Calculated properties

DFT (PBEsol) run on NbCo [Pm-3m, cubic], -0.5% uniaxial deformation along [111] finished: volume = 14.0 Å³ per atom
SevenNet-l3i5 (machine-learned potential) run on LiYHfZrO6 [I-4, tetragonal] finished: volume = 13.2 Å³ per atom
DFT (PBE) run on Rh5Ni [P-6m2, hexagonal] finished: volume = 13.6 Å³ per atom
PBE+D4 run on AgCuBr2 [P-4m2, tetragonal] finished: volume = 23.6 Å³ per atom
DFT (PBE) run on VWO5 [Pmm2, orthorhombic], +3% biaxial strain parallel to (001) finished: volume = 13.6 Å³ per atom
DFT (PBE) run on MoB2 [P63/mmc, hexagonal] finished: volume = 9.2 Å³ per atom; vs measured: MoB2 (P6/mmm): volume 8.36 Å³/atom (diffraction)
MACE-MPA-0 (machine-learned potential) run on RhCo [R-3m, rhombohedral], -1% biaxial strain parallel to (11-20) finished: volume = 12.7 Å³ per atom
DFT-LDA run on SrZrN2 [R-3m] finished: volume = 14.0 Å³ per atom
r2SCAN meta-GGA run on TiNbO4 [Cmmm, orthorhombic] finished: volume = 11.1 Å³ per atom
DFT (PBEsol) run on Cd6SSe5 [R3, rhombohedral] finished: volume = 27.5 Å³ per atom
MACE-MPA-0 (machine-learned potential) run on Zr3NbO8 [Pmm2, orthorhombic] finished: volume = 11.5 Å³ per atom
DFT (PBE) run on LaLuAl2O6 [P4/mmm, tetragonal], pressure: 4.5 GPa finished: volume = 10.2 Å³ per atom
r2SCAN meta-GGA run on ScRuGe [P-62m, hexagonal], -2.4% biaxial strain parallel to (0001) finished: volume = 15.8 Å³ per atom
DFT (PBEsol) run on GdYTe2 [P-6m2, hexagonal], -1.2% biaxial strain parallel to (11-20) finished: volume = 28.4 Å³ per atom
DFT-LDA run on Bi2O3 [R-3c, rhombohedral] finished: volume = 15.7 Å³ per atom; vs measured: Bi2O3 (P-421c): volume 16.91 Å³/atom (diffraction)
DFT-LDA run on LiInS2 [P3m1, trigonal] finished: volume = 21.8 Å³ per atom; vs measured: LiInS2 (Pna21): volume 22.43 Å³/atom (diffraction)